Formula; Symmetry; Case; Functional; Remark; Net magnetic moment [μB per atom]; measured
VSnS4; Cmmm; at a pressure of 3 GPa; r2SCAN; -; 0.18; -
Sr2RuSnO6; P4/mmm; at a pressure of 5 GPa; PBEsol; -; 0.00; -
MgMnO2; C2/m; -; PBE; -; 0.00; -
beta-iron monoboride; Pnma; uniaxial strain ε = +1.5% along [010]; PBE; -; 0.58; FeB (Pnma): net moment 0.55 μB/atom (from magnetic isotherms, on a polycrystal)
Co3Pt2; C2/m; -; r2SCAN+rVV10; -; 1.31; -
VCr4P3; I4/mcm; -; PBE; -; 0.39; -
CoGaO3; Cmcm; -; PBE+U; -; 0.00; -
VW2NbS8; Pmm2; (010) plane strained biaxially by -1.6%; PBE+D3(BJ); -; 0.08; -
PdNi; C2/m; -; PBE; -; 0.52; -
Mn2Sb (dimanganese antimonide); P4/nmm; ↑↓↑↓ spin stacking of (100) planes; r2SCAN; -; 0.00; Mn2Sb (P4/nmm): net moment 0.58 μB/atom (roughly, on a bulk sample)
FeRuCo2Ni2; Pm; uniaxial strain ε = +2% along [010]; PBEsol; -; 1.13; -
RuCoNi2; Cc; uniaxial strain ε = +2.4% along [100]; LDA; -; 0.65; -
ilmenite MnNiO3; -; -; r2SCAN; -; 0.20; saturation moment per atom 0.14 μB (ilmenite, approximate, per formula unit)
KFe2S6; Fd-3m; at a pressure of 8 GPa; PBEsol; not the ground state; 0.31; -
Fe2CoPd2; I4mm; -; WC; -; 1.57; -
RuCo; Cmmm; -; PW91; -; 1.09; -
Li2TaOsO6; R3; +1.2% biaxial strain in the (0001) plane; LDA; -; 0.16; -
EuPd2Sn2; P4/nmm; (100) plane strained biaxially by +1.5%; PBEsol; -; 1.38; -
FeCo3; P4/mmm; (100) plane strained biaxially by -1%; PBE; -; 1.88; -
CrI3 (chromium(III) iodide); -; sheet; HSEsol; -; 0.75; -
FePtNi6; P4/mmm; [100], [001] shear strain component = +3.38%; LDA; -; 0.81; -
Pb2CoCdO4; P4/mmm; -; PBE; -; 0.23; -
CuMnMo2O8; P-1; -; PBE+U; -; 0.33; -
FeRhNi2; P3m1; -; PBEsol; -; 1.14; -
CuF (cuprous fluoride); I4/mmm; -; rev-vdW-DF2; -; 0.03; -
Ba3Sr2Cr5O15; Cmmm; -; r2SCAN; -; 0.40; -
Mn4SeTe3; Pmm2; -; vdW-DF-cx; -; 0.00; -
NiPS3 (nickel thiophosphate); -; sheet; PBE+U; not the ground state; 0.40; -
H12CrAs4Cl2I; C2/m; -; LDA; -; 0.15; -
PtNi2; I4/mmm; at the lattice parameters of FeNi2; LAK; -; 0.62; -
B2 GdCd; -; at the lattice parameters of TmCd; PBEsol; -; 3.79; -
FeNbSe4; P-6m2; (0001) plane strained biaxially by +1.2%; rev-vdW-DF2; -; 0.26; -